Simulation summary

γ′-NbCo₃, +1.6% [001] uniaxial strain
functional: SCAN
theoretical E_gap: 0.00 eV

W2MnPtNi2 (space group P4mm)
functional: GGA-PBEsol
remark: not the ground state
mean atomic volume: 13.1 Å3/atom

cubic MnTcF₆ (space group Fm-3m, no. 225), spin-polarized, FM
functional: GGA-PBEsol
incompressibility: 82 GPa

rhombohedral Pt₃Mn₄ (space group R3, no. 146), under 15 GPa
functional: GGA-PBEsol
remark: not the ground state; doubtful: the cells may be in different spin or electronic states, so their differences needn't come from the stated change
ΔV/V: -15.66 %

C10H4Br4N2 (space group Cc), at 2 GPa
functional: r2SCAN+D3(BJ)
electron band mass: 2.51 m₀

IrTi4Al5 (space group P4/mmm)
functional: r2SCAN meta-GGA
theoretical E_gap: 0.00 eV

rhombohedral Cu₂NiMoO₆ (space group R3, no. 146), cell parameters taken from Mn₂NiMoO₆
functional: EV93
DOS within ~0.2 eV of EF: 0.732 states/eV per atom
spin polarisation near the Fermi level: 9.43 %
highest spin magnetic moment among all atomic sites: 1.411 μB

trigonal CuAuAgSn₂ (space group P3m1, no. 156)
functional: HISS
mean atomic volume: 20.4 Å3/atom

orthorhombic Cr₃Al₂Ga₂ (space group Cmmm, no. 65)
functional: GGA-PBEsol
ρ: 6.103 g/cm^3
nearest-neighbor distance averaged over all atoms: 2.553 angstrom
lattice constant a: 3.821 angstrom
cell parameter along the b axis: 18.45 angstrom
lattice parameter c: 2.697 angstrom
average distance from the Ga site to its 2 nearest neighbors: 2.450 angstrom

rhombohedral Mn₂Co₃ (space group R-3m, no. 166)
functional: PET-OMat-S (machine-learned potential)
incompressibility: 130 GPa

orthorhombic ordered Cs₂AgP₀.₅As₀.₅ (space group Amm2, no. 38)
functional: revPBE0
theoretical E_gap: 2.39 eV

orthorhombic ordered Hg₀.₇₅Cd₀.₂₅S₀.₅Se₀.₅ (space group Cmm2, no. 35), cell parameters taken from Hg₃ZnS₂Se₂
functional: GGA-PBEsol
theoretical E_gap: 0.00 eV

C9Fe3O9Te2 (space group P-1), at 1 GPa
functional: rVV10
mean atomic volume: 15.6 Å3/atom
measured: C9Fe3O9Te2 (P-1) at ambient pressure: volume 17.23 Å³/atom (diffraction)

ZrAg3S4 (space group P-43m)
functional: GGA-PBEsol
ΔHf: -0.50 eV/atom

trigonal Mg₂Cu (space group P-3m1, no. 164), cell parameters taken from Al₂Cu
functional: r2SCAN meta-GGA
nearest-neighbor distance averaged over all atoms: 2.577 angstrom
average distance from the Mg site to its 12 nearest neighbors: 2.781 angstrom

rhombohedral TiNi₃ (space group R-3m, no. 166)
functional: MEAM (force field)
modulus of rigidity (Hill average): 75.62 GPa
isotropic Young's modulus in the Voigt–Reuss–Hill (VRH) scheme: 194.9 GPa
relative energy vs. the I4/mmm polymorph: -27.64 meV atom⁻¹
isotropic Poisson ratio (VRH): 0.289
longitudinal acoustic velocity (polycrystalline average): 5.745 km/s
polycrystalline transverse sound velocity: 3.129 km/s